DFT results

Formula  Space group  System  Theory  Computed band gap [eV]  experiment
rhombohedral Cs3K2AuBi2  R-3m  +5.4% shear deformation between [0001] and [11-20]  GLLB-SC  1.76  -
WS2  P-6m2  +1.5% biaxial strain in the (0001) plane  HSE06+D3  1.51  WS2 (P-6m2): optical gap = 1.97 eV (film, 1 layer, optical absorption edge)
monoclinic InB3N2P2  Pm  -  DFT-HSE06  0.00  -
triclinic C9H7P3  P-1  (001) biaxial strain, ε = -1%  r²SCAN+rVV10  1.42  -